Simulation summary

According to HSE03+SOC, Na2HgBr2I2 in P1 has a volume of 41.8 Å³ per atom. According to vdW-DF2, ZrSn<sub>2</sub> in #140 has a volume of 29.4 Å³ per atom. According to r²SCAN+rVV10+SOC, K3AgZn2Se4 in Cm has a volume of 26.7 Å³ per atom. At the OFR2 level, Ti<sub>2</sub>WAl<sub>3</sub> in #65 shows a volume of 15.4 Å³ per atom. At the SG4 level, Nb<sub>6</sub>GePt in #200 shows a volume of 16.8 Å³ per atom. According to MACE-MPA-0 (machine-learned potential), GaAlNP in #160 ((0001) biaxial strain, ε = -0.5%) has a volume of 15.8 Å³ per atom. According to PET-OMAD-S (machine-learned potential), orthorhombic barium difluoride in #62 has a volume of 17.6 Å³ per atom. In experiments on BaF2 (Fm-3m), the volume is 19.86 Å³/atom (diffraction). According to r2SCAN, AgCaSbO<sub>4</sub> in #82 has a volume of 19.4 Å³ per atom. At the r²SCAN+D3(BJ)-ATM level, HgZnCdSe<sub>3</sub> in #9 (uniaxial strain ε = -1% along [010]) shows a volume of 26.4 Å³ per atom. According to r²SCAN+rVV10, V<sub>5</sub>Ni in #10 ((001) biaxial strain, ε = +1%) has a volume of 12.7 Å³ per atom. According to MACE-MPA-0 (machine-learned potential), LaZnSi in #194 has a volume of 22.5 Å³ per atom. According to PET-OMat-S (machine-learned potential), AuSn<sub>2</sub>Sb in #166 has a volume of 26.5 Å³ per atom. According to SevenNet-l3i5 (machine-learned potential), Nb<sub>3</sub>Ru<sub>4</sub>Cu in #139 ((001) biaxial strain, ε = -3.6%) has a volume of 15.2 Å³ per atom. At the PET-OMat-S (machine-learned potential) level, WC-type ruthenium monoboride shows a volume of 10.1 Å³ per atom. According to AM05, Mg2Ge2PBi3 in C2 has a volume of 31.1 Å³ per atom. At the rev-vdW-DF2 level, Ba<sub>2</sub>CuPtGe<sub>6</sub> in #38 shows a volume of 22.5 Å³ per atom. At the optB88-vdW level, magnesium metasilicate (MgSiO<sub>3</sub>) in #12 ((001) biaxial strain, ε = +1.6%) shows a volume of 10.5 Å³ per atom. Measurements on unstrained MgSiO3 (Pbca) find a volume of 10.42 Å³/atom (diffraction). At the r²SCAN+rVV10 level, Ti<sub>4</sub>Mo<sub>3</sub>Ir in #47 shows a volume of 15.3 Å³ per atom. According to PBEsol+D3(BJ), Au<sub>2</sub>GaBS<sub>4</sub> in #82 has a volume of 17.6 Å³ per atom. At the HSE06 level, Zn2SnPbSb4 in I-4 (at 6 GPa) shows a volume of 29.1 Å³ per atom. According to PET-OMat-S (machine-learned potential), Sc4Fe3RuIn4 in Imm2 has a volume of 17.9 Å³ per atom. At the r2SCAN level, Rb<sub>2</sub>HfBr<sub>6</sub> in #225 shows a volume of 34.4 Å³ per atom. At the PET-OMAD-S (machine-learned potential) level, AgPtCu<sub>4</sub> in #216 shows a volume of 12.7 Å³ per atom. According to PBEsol, KNa<sub>2</sub>SbSeS<sub>3</sub> in #8 has a volume of 25.8 Å³ per atom. At the PET-MAD-S 1.6 (machine-learned potential) level, Al5P2As3 in I-4m2 (-2% biaxial strain in the (110) plane) shows a volume of 21.5 Å³ per atom. At the HSE06 level, LiSrP in #187 ((11-20) biaxial strain, ε = +1.2%) shows a volume of 22.8 Å³ per atom. According to TM, Al4NPAs2 in P-42m has a volume of 18.2 Å³ per atom. According to r2SCAN, MgTi5Al2 in Cmmm has a volume of 17.0 Å³ per atom. At the r²SCAN+SOC level, AuAg4 in I4/m shows a volume of 17.3 Å³ per atom. At the r2SCAN level, LaSc<sub>3</sub>O<sub>6</sub> in #146 shows a volume of 12.7 Å³ per atom. At the r²SCAN+D4 level, CdZn4Se2Te3 in R3m (+2% uniaxial strain along [1-100]) shows a volume of 27.3 Å³ per atom. At the PBEsol level, SrPtH2 in R-3m shows a volume of 16.0 Å³ per atom.